First-principles data

hybrid DFT (HSE06) run on intermetallic RhIr₂ (I4/mmm) finished: volume = 14 Å³ per atom
hybrid DFT (HSE06) run on chalcostibite CuSbS₂ (Pnma) finished: calculated smallest direct gap = 1.701 eV; vs experiment: smallest direct gap 1.6 eV (300 K, optical absorption)
DFT-PBEsol run on silver copper indium telluride AgCuIn₂Te₄ (I4̄), at 4 GPa finished: volume = 29 Å³ per atom
SevenNet-0+D3(BJ) (machine-learned potential) run on Bi₂Sb₂SSeTe₄ (Cm) finished: formation energy = -0.2 eV per atom
PET-OMAD-S (machine-learned potential) run on RbCsTl₂BrCl₃ (Pm) finished: volume = 36 Å³ per atom
EAM (force field) run on Nb (Fddd) finished: energy relative to the bcc structure = 87.06 meV/atom
r2SCAN+D3(BJ)-ATM run on cesium osmium fluoride CsOsF₆ (R3̄), -1.5% uniaxial strain along [1-100] finished: largest spin moment on one atom = 1.673 μB, energy relative to the unstrained cell = 0.391 meV/atom, uniaxial stress, positive in tension = -0.503 GPa
DFT (r2SCAN) run on α-B (R3̄m), -1.5% uniaxial strain along [11-20] finished: volume = 7 Å³ per atom; vs experiment: unstrained B (R-3m): volume 7.32 Å³/atom (diffraction)
LDA+SOC run on HfSeH2 (I4mm) finished: hole mass (harmonic mean over directions) = 0.332 m_e
hybrid DFT (HSE06) run on MnTiF6 (Fm-3m), +2% uniaxial strain along [111], other dimensions held finished: largest spin moment on one atom = 4.496 μB, energy relative to the unstrained cell = 1.867 meV/atom, uniaxial stress, positive in tension = 1.891 GPa
TM run on intermetallic Ta₃Co₃Rh₂ (Amm2) finished: volume = 14 Å³ per atom
HSEsol run on lead cadmium tin sulfide Pb₂CdSn₃S₆ (C2/m) finished: volume = 24 Å³ per atom
MACE-MPA-0 (machine-learned potential) run on Hf2InN (P63/mmc) finished: bulk modulus = 154 GPa
PET-OMAD-S (machine-learned potential) run on hafnium tungsten carbide HfWC (P31m) finished: formation energy = -0.5 eV per atom
DFT (LDA) run on sodium lithium barium phosphide Na₂Li₂BaP₂ (R3̄m) finished: calculated smallest direct gap = 1.222 eV
SevenNet-0 (machine-learned potential) run on NbNi2 (Cmcm), +0.8% biaxial strain in the (001) plane finished: energy relative to the unstrained cell = 1.583 meV/atom, mean in-plane stress, positive in tension = 2.351 GPa
hybrid DFT (HSE06) run on K2MgH3F (Immm), +2% biaxial strain in the (001) plane finished: calculated band gap = 4.6 eV
DFT (r2SCAN) run on In2AlGaP2Sb2 (Cm), -2.4% biaxial strain in the (010) plane, other dimensions held (remark: without LO-TO splitting) finished: highest zone-center phonon = 391 cm⁻¹
DFT-PBEsol run on gold iridium sulfide AuIrS₂ (R3̄m) finished: lowest optical phonon at the zone centre (negative if imaginary) = 76.82 cm⁻¹
DFT (r2SCAN) run on Zr₂Si₂TeSe (P4mm), +1% biaxial strain in the (110) plane (remark: without LO-TO splitting) finished: highest zone-center phonon = 337 cm⁻¹
DFT-PBEsol run on intermetallic Ta₂CoRu₅ (I4/mmm), at 1.5 GPa (remark: without LO-TO splitting) finished: highest zone-center phonon = 260 cm⁻¹
DFT (r2SCAN) run on ThNBr (P4/nmm), -1.5% biaxial strain in the (001) plane finished: lowest optical phonon at the zone centre (negative if imaginary) = 72.50 cm⁻¹
DD-PBE0 run on ordered Zn₀.₅Hg₀.₅O (C2/c), -4.5% biaxial strain in the (001) plane, other dimensions held finished: calculated smallest direct gap = 2.580 eV
HSEsol run on intermetallic Rh₂In₂Sn (P3̄m1), -1.5% biaxial strain in the (0001) plane finished: volume = 18 Å³ per atom